{"formula": "C6H13ClN2", "sg": "Cmc2_1", "case": "P = 2 GPa", "xc": "r2SCAN+D3(BJ)", "remark": "doubtful: two programs disagree under rVV10", "unit cell dimension b [Å]": 9.972, "experiment": "C6H13ClN2 (Cmc21): a = 7.263, b = 10.065, c = 10.079 Å (120 K, diffraction, on the paper's own axes)"}
{"formula": "beta-acetonitrile (C2H3N)", "case": "uniaxially strained by +3% along [010]", "xc": "HSE06+D3", "unit cell dimension b [Å]": 5.355, "lattice parameter c [Å]": 7.697, "density [g/cm³]": 1.113, "nearest-neighbor distance averaged over all atoms [Å]": 1.112, "minimum distance from C to its nearest neighbors [Å]": 1.091, "largest C–ligand distance in the first coordination shell [Å]": 1.155, "experiment": "C2H3N (Cmc21): a = 6.187, b = 5.282, c = 7.887 Å (206 K, diffraction, on the paper's own axes)"}
{"formula": "Pu", "sg": "Fddd", "case": "(010) biaxial strain, ε = +2.4%", "xc": "r2SCAN", "unit cell dimension b [Å]": 5.453, "density [g/cm³]": 22.86, "nearest-neighbor distance averaged over all atoms [Å]": 2.409, "minimum distance from Pu to its nearest neighbors [Å]": 2.409, "largest Pu–ligand distance in the first coordination shell [Å]": 2.409, "ε_⊥ (normal to the (010) plane) [%]": -2.188, "experiment": "unstrained Pu (γ, face-centered orthorhombic, Fddd): density 17.14 g/cm³"}
{"formula": "Sc2V2O7", "sg": "C2/m", "case": "no spin", "xc": "r2SCAN", "unit cell dimension b [Å]": 8.944, "lattice parameter c [Å]": 5.103, "density [g/cm³]": 3.611, "nearest-neighbor distance averaged over all atoms [Å]": 1.845}